Crystal	Space group	System	Functional	Result	observed
hexagonal ScMn6Ge6	#191	-	DFT-LDA	volume 13 Å³ per atom	volume = 14.33 Å³/atom (diffraction)
Fe3Co2Cu7	P-4m2	at 16 GPa	DFT (PBEsol)	magnetic moment 0.9 μB per atom	-
monoclinic scandium disilicate	#11	-	r2SCAN meta-GGA	volume 11 Å³ per atom	Sc2Si2O7 (C2/m): volume = 11.47 Å³/atom (diffraction)
rhombohedral Li3SI	#146	-	HSE06@PBE	calculated band gap 4.5 eV	-
rhombohedral Li5NCl2	#166	uniaxial [1-100] strain of +0.75%	PET-MAD-S 1.6 (machine-learned potential)	energy relative to the unstrained cell 0.191 meV/atom; uniaxial stress, positive in tension 0.595 GPa	-
rhombohedral HfSiC2	#160	ε_biax = -2% in the (0001) plane	rev-vdW-DF2	volume 13 Å³ per atom	-
Ba2TiSnO6	P4/mmm	-1% biaxial strain in the (110) plane	r2SCAN meta-GGA	calculated smallest direct gap 3.274 eV	-
tetragonal BaPd2Bi2	#123	-	SCAN	density of states within about 0.2 eV of the Fermi level 0.407 states/eV per atom	-
alpha-Na2Ti3Cl8	-	-	DFT (PBE)	volume 24 Å³ per atom	volume = 24.20 Å³/atom (diffraction)
HfSnSe4	-	sheet, -1% biaxial strain in its plane	DFT (PBEsol)	energy relative to the unstrained cell 2.250 meV/atom; mean in-plane stress, positive in tension -0.830 N/m	-
rhombohedral PbBi2ZrO6	#146	-	PW91	hole mass (harmonic mean over directions) 0.835 m_e	-
rhombohedral thallium bismuth sulfide	#166	-3.6% [11-20] uniaxial strain, lateral dimensions fixed	DFT (PBEsol)	lowest optical phonon at the zone centre (negative if imaginary) 43.23 cm⁻¹	-